Al6Ag in C2/m, (1 0 0) surface plane, 13.0 Å thick film / GGA-PBE / work function 4.30 eV
bismuth telluride, Zn_Bi in a sheet, with 7.14% zinc / GGA-PBEsol / work function 5.37 eV
GeSb2STe3 in R3m, free-standing 2D crystal, 1-layer-thick film / PBEsol+SOC (remark: doubtful) / work function 4.47 eV
PdPtSi in C2/m, (0 1 0) surface plane, 7.9 Å thick film / r2SCAN meta-GGA / work function 5.04 eV
face-centered cubic ruthenium, (1 1 1) surface plane, 6.5 Å thick film / revPBE / work function 4.89 eV [observed: Ru (P63/mmc): work function = 4.6 eV (metallic Ru on electrode surface)]
ferrous chloride in R-3m, free-standing 2D crystal, N = 2 layers / GGA-PBEsol / work function 5.14 eV
PtSnS2Te2, free-standing 2D crystal / DFT-LDA / work function 4.70 eV
Pt3Cd in Pm-3m, (1 1 1) surface plane, 4.6 Å thick film / GGA-PBEsol / work function 5.14 eV
orthorhombic tungsten ditelluride, free-standing 2D crystal, N = 2 layers / PW91 (remark: doubtful: the result may have an error that comes from the set-up or the analysis) / work function 4.44 eV [observed: WTe2 (Pmn21): work function = 4.9 eV ((001) face, laser ARPES)]
rhombohedral graphite (carbon) in R-3m, free-standing 2D crystal, 1-layer-thick film / r²SCAN+rVV10 / work function 4.28 eV [observed: C (graphene, P63/mmc): work function = 4.34 eV (monolayer, film)]
TiNbC2 in R-3m, (11-20) surface, 7.7 Å film / GGA-PBEsol / work function 3.89 eV
calcium monosilicide, (100) surface slab, approximately 11 Å thick, with Ba on the outermost Ca sites / DFT-LDA / work function 2.91 eV